Li7Co2F11 (P-1)
functional: r2SCAN+rVV10
enthalpy of formation: -2.87 eV atom⁻¹

ScCoPb (P6_3/mmc)
functional: r2SCAN
enthalpy of formation: -0.18 eV atom⁻¹

Be4AlPS4 (Imm2)
functional: PBE
enthalpy of formation: -0.92 eV atom⁻¹

CuAuI4 (C2/c)
functional: HSE06
enthalpy of formation: -0.19 eV atom⁻¹

Co4Cr16O39 (Pmm2)
functional: r2SCAN+U
enthalpy of formation: -1.84 eV atom⁻¹

Li2CrVO4 (C2/m)
functional: r2SCAN+U
enthalpy of formation: -2.44 eV atom⁻¹

Li2ScCu2Al (P3m1), ISPIN = 1
functional: PBE
enthalpy of formation: -0.23 eV atom⁻¹

TlBi3O4Br4 (Amm2)
functional: vdW-DF3-opt2
enthalpy of formation: -1.07 eV atom⁻¹

P4O9 (R-3)
functional: r2SCAN+D4
enthalpy of formation: -2.03 eV atom⁻¹

La2RuOsGe2 (P-4m2)
functional: r2SCAN
enthalpy of formation: -0.65 eV atom⁻¹

NaAu2P (P4/nmm)
functional: HSEsol
enthalpy of formation: -0.32 eV atom⁻¹

Li6AsI3 (P63mc)
functional: r2SCAN+D4
enthalpy of formation: -1.12 eV atom⁻¹

RbGd2SbS2 (P6_3/mmc)
functional: PBE
enthalpy of formation: -1.61 eV atom⁻¹

Ba5Bi3Br (P6_3/mcm)
functional: PBE
enthalpy of formation: -1.23 eV atom⁻¹

Ag2CrF6 (P42/mnm)
functional: r2SCAN+U
enthalpy of formation: -2.06 eV atom⁻¹

LaCoO3 (P-1)
functional: r2SCANh
enthalpy of formation: -2.62 eV atom⁻¹
measured: LaCoO3 (R-3c): formation enthalpy -1232 kJ/mol (powder, 298.15 K, acid solution calorimetry)

magnesium pyrosulfate (Cm)
functional: HSE06
enthalpy of formation: -1.67 eV atom⁻¹

HfFe4Sb (F-43m)
functional: r2SCAN
enthalpy of formation: -0.12 eV atom⁻¹

Cs2NiSb2 (P3121)
functional: r2SCAN
enthalpy of formation: -0.30 eV atom⁻¹

RbLuTe2 (P6_3/mmc)
functional: r2SCAN
enthalpy of formation: -1.55 eV atom⁻¹

Li2CuPO4 (I-42m)
functional: r2SCANh
enthalpy of formation: -2.16 eV atom⁻¹

C3HS5Br (P1)
functional: r2SCAN+D4
enthalpy of formation: 0.17 eV atom⁻¹

Na4SiSe4 (P-42_1c)
functional: r2SCAN
enthalpy of formation: -1.13 eV atom⁻¹

Hg2SnSe4 (Pmn2_1)
functional: r2SCAN
enthalpy of formation: -0.32 eV atom⁻¹